Within PET-OMat-S (machine-learned potential), CaC2-II (C2/c, monoclinic) is found to have a volume per atom of 16 Å3/atom. Measurements on CaC2 (P-1) find a volume of 16.32 Å³/atom (diffraction).

Within DFT (PBEsol), SiGe4C3 (I-42m, tetragonal) (biaxially strained by +1.5% in the (100) plane) is found to have a volume per atom of 14 Å3/atom.